First-principles data

formula & space group & case & expt. & theory & remark & theoretical bandgap energy [eV] \\
\hline
Sn3Np & No. 123 & +0.5% biaxial strain in the (100) plane & unstrained Sn3Np (phase not stated): band gap 0 eV (metallic, no gap) & LDA & - & 0.00 \\
PbS3 & No. 11 & at 6 GPa & - & r2SCAN & - & 0.00 \\
Ca2LaPt2PdGe3 & Amm2 & - & - & HSE06 & - & 0.00 \\
ordered SnPbSe0.5Te1.5 & No. 12 & - & - & PBE0 & - & 0.70 \\
ordered CuIn0.5Al0.5Se2 & No. 5 & - & - & r2SCAN & - & 0.71 \\
ordered Cd0.5Hg0.5S & No. 33 & +0.75% biaxial strain in the (001) plane & - & HSE06 & - & 1.29 \\
HgK4P2 & No. 166 & +1% biaxial strain in the (11-20) plane, other dimensions held & - & HSE06@PBE & - & 1.52 \\
Cd2Mg2CsAs3 & No. 115 & - & - & DD-RSH-CAM & - & 1.44 \\
cassiterite (SnO2) & - & - & band gap 3.7 eV (n-type) & r2SCAN & doubtful: two programs disagree under PBEsol & 1.73 \\
LiO2Br & No. 63 & on the lattice of LiO2Cl & - & HSE06+D3(BJ) & - & 3.23 \\
Co5V4P5 & No. 82 & - & - & HSE06 & - & 1.67 \\
AsInS2 & No. 160 & - & - & HSE06 & - & 1.15 \\
Fe3SrBa2O9 & No. 164 & +2.25% shear strain between [11-20] and [1-100] & - & r2SCAN & - & 0.00 \\
BaFeCoP2 & C2 & - & - & r²SCAN+rVV10 & - & 0.00 \\
L12 InNi3 & - & - & InNi3 (P63/mmc): band gap 0 eV (a metal, no gap) & HISS & - & 0.00 \\
Au2Mg2SrSi2 & No. 166 & - & - & rSCAN & - & 0.00 \\